First-principles data

A substitutional P impurity at the Se site (site 3 of 3) in a sheet of W₂MoS₃Se₃ (dopant: P, 16.7%) was studied in LDA (remark: doubtful), where its E_vac − E_F equals 5.72 eV. Within optB88-vdW, a sheet of HfTe2 (P-3m1) (3 layers) is found to have an E_vac − E_F of 4.98 eV. A neutral Ge-on-Sn antisite in SnSi2Ge3 (P3m1) (24-atom cell) was studied in r²SCAN, where its average DOS within approximately ±0.4 eV of the Fermi level equals 0.043 states/eV per atom. ThIr₃B₂ (No. 191) was studied in PBEsol, where its volume per atom equals 13.7 A^3/atom. In the lab, it shows a volume of 13.84 Å³/atom (diffraction). Within PBEsol, HfTa3C4 (P-43m) is found to have a heat of formation of -0.14 eV/atom. A neutral C-on-Si antisite (site 4 of 4) in SnSi4C5 (R3m) (30-atom cell) was studied in PBEsol, where its mean radial shift ⟨Δr⟩ of the defect's first neighbours (negative if inward) equals -0.233 Å and its largest displacement of a host atom equals 0.238 Å. Within PBE+D3(BJ), a neutral N vacancy defect (site 5 of 8) in Ge₃Si₃N₈ (No. 6) (28-atom simulation cell) (remark: doubtful) is found to have a net spin magnetic moment per cell of 0.369 Bohr magnetons and a max. atomic spin moment m_s of 0.044 Bohr magnetons. Within PBE+D3(BJ), the KCaCO₃F(112̄0) surface (No. 187) (d_slab = 7.6 Å) is found to have an EA of 1.29 eV. Within LDA, the SiC(101̄0) surface (No. 194) (d_slab = 7.4 Å) is found to have an E_vac − E_F of 6.19 eV. Experiment gives SiC (phase not stated) a work function of 3.5 eV (effective Richardson value, thermionic emission). Within PBEsol, Al3PAs2 (P3m1) (under +1.2% of biaxial strain in the (0001) plane ({111} on the underlying cubic axes)) is found to have a lattice parameter a of 4.015 Å and a length of lattice vector c of 9.652 Å. the CdHgSSe(112̄0) surface (No. 156) (d_slab = 4.2 Å) was studied in LDA (remark: doubtful: it includes the strain energy of another functional's geometry), where its surface energy per unit area equals 0.36 J/m^2. CsICl₂ (No. 166) was studied in PBEsol (remark: doubtful: it includes the strain energy of another functional's geometry), where its heat of formation equals -1.26 eV/atom. As measured, it has a formation enthalpy of -511 kJ/mol (powder, reaction calorimetry with aqueous silver nitrate).